DFT results

Within GGA-PBE, orthorhombic CaCl$_{2}$ in Pnnm (under biaxial strain of -1.2% in the (010) plane) (remark: doubtful: the cell may not be fully relaxed) is found to have a volume of 28.9 Å³/atom. When unstrained CaCl2 (Pnnm) is measured, the volume is 28.09 Å³/atom (diffraction).

Within GGA-PBE, GaAlSb$_{2}$ in R3m is found to have a volume of 30.2 Å³/atom.

NbMoRu$_{2}$ in P4/mmm (under biaxial strain of +0.75% in the (100) plane) was studied in PET-OMAD-S (machine-learned potential), where its volume equals 15.0 Å³/atom.

Within GGA-PBEsol, Al$_{2}$AsP in R3m (under biaxial strain of +0.5% in the (11$\bar{2}$0) plane) is found to have a volume of 21.8 Å³/atom.

RuCu2Al6 in Fmmm was studied in GGA-PBEsol, where its volume equals 16.1 Å³/atom.

Within GGA-PBE, Sn2GeSi in Pm is found to have a volume of 28.9 Å³/atom.

In$_{4}$NPAs$_{2}$ in Pm (+1.2% [010] uniaxial strain) was studied in GGA-PBE, where its volume equals 25.0 Å³/atom.

Within GGA-PBE, Co$_{2}$CuNi in Cmmm is found to have a volume of 11.2 Å³/atom.